## Ni2AuAgSn4 in C2/m, neutral gold on the nickel site, 32-atom cell
r²SCAN+rVV10 results
average DOS within approximately ±0.4 eV of the Fermi level: 0.385 states/eV per atom

## MgBeZn2Te4 in P3m1, (11-20) facet, 8.5 Å film
hybrid DFT (HSE06) results
IP: 5.96 eV

## Pt3Cu2Al3 in P4mm, neutral hydrogen interstitial, 32-atom cell, from the pure elements
hybrid DFT (HSE06) results
remark: doubtful: it includes the strain energy of another functional's geometry
formation energy E_f: 0.43 eV

## YPo in Fm-3m
DFT (r2SCAN) results
a: 6.337 angstrom
ρ: 7.776 g/cm3
average nearest-neighbour interatomic distance: 3.168 angstrom
mean separation ⟨d⟩ between polonium and its 6 closest neighbors: 3.168 angstrom
measured: a = 6.251 Å (diffraction)